{"formula": "orthorhombic PtTe2", "sg": "Pnma", "xc": "SCAN", "remark": "doubtful: it includes the strain energy of another functional's geometry", "ΔHf [eV per atom]": -0.47, "expt.": "PtTe2 (P-3m1): formation enthalpy -81 kJ/mol (powder, 298.15 K, calorimetry)"}
{"formula": "trigonal HfTi3Sn2", "sg": "P3m1", "xc": "optB88-vdW", "remark": "doubtful: it includes the strain energy of another functional's geometry", "ΔHf [eV per atom]": -0.29}
{"formula": "trigonal GaAl2N2As", "sg": "P3m1", "xc": "HSE06", "DOS within ~0.4 eV of EF [states/eV per atom]": 0.085}
{"formula": "Sn2Hg3Se2Te3", "sg": "C2/m", "xc": "LDA", "DOS within ~0.2 eV of EF [states/eV per atom]": 0.328}
{"formula": "tetragonal NaGaS2", "sg": "I-42d", "xc": "SCAN", "ΔHf [eV per atom]": -1.13}
{"formula": "tetragonal TaCo4Ga3", "sg": "I4/mmm", "xc": "PBEsol", "lattice constant a [angstrom]": 4.087, "c-axis lattice parameter [angstrom]": 11.60, "D_calc [g/cm^3]": 10.73, "avg. NN distance rNN [angstrom]": 2.494}
{"formula": "TiMo2Se6", "sg": "P3m1", "case": "+3.6% shear strain between [1-100] and [11-20]", "xc": "HSE06+D3(BJ)", "DOS within ~0.2 eV of EF [states/eV per atom]": 0.055}
{"formula": "C10Br8", "sg": "P21/c", "xc": "PET-MAD-S 1.6+D3(BJ) (machine-learned potential)", "minimum optical phonon frequency ω_min at the Γ point (imaginary modes negative) [cm⁻¹]": 16.78}
{"formula": "hexagonal Zr4GaSiC2", "sg": "P-6m2", "xc": "r2SCAN", "V/N [Å3/atom]": 16.6}
{"formula": "cubic K2NaUI6", "sg": "Fm-3m", "xc": "PBEsol", "remark": "without LO-TO splitting", "maximum zone-center phonon frequency (no LO-TO splitting) [cm⁻¹]": 165}
{"formula": "hexagonal FeS", "sg": "P-6m2", "case": "at a pressure of 3 GPa", "xc": "SevenNet-l3i5 (machine-learned potential)", "remark": "not the ground state", "V/N [Å3/atom]": 12.1, "expt.": "FeS (P-62c) at ambient pressure: volume 15.09 Å³/atom (diffraction)"}
{"formula": "rhombohedral Sn3NO4F3", "sg": "R3", "xc": "SevenNet-l3i5 (machine-learned potential)", "B0 [GPa]": 10}
{"formula": "orthorhombic Pb6S2SeTe3", "sg": "Pmmm", "case": "biaxial ε∥ = -1.5%, (001) plane", "xc": "PBEsol", "ΔE vs. the undeformed cell [meV/atom]": 4.214, "direction-averaged in-plane stress σip (positive for tension) [GPa]": -1.504}
{"formula": "trigonal CsScCdF6", "sg": "P312", "xc": "HSE06", "remark": "doubtful: it includes the strain energy of another functional's geometry", "ΔHf [eV per atom]": -3.30}
{"formula": "WNi7", "sg": "I4/mmm", "case": "on the lattice of WPd7", "xc": "r2SCAN", "DOS within ~0.2 eV of EF [states/eV per atom]": 1.157, "spin polarization ratio near the Fermi energy [%]": -49.95, "largest atomic spin magnetic moment [μB]": 0.998}
{"formula": "tetragonal UGeSe", "sg": "I4/mmm", "xc": "LDA", "DOS within ~0.2 eV of EF [states/eV per atom]": 1.733, "spin polarization ratio near the Fermi energy [%]": 65.08, "largest atomic spin magnetic moment [μB]": 1.453, "expt.": "ordered moment 0.3 μB (UGeTe type, for U)"}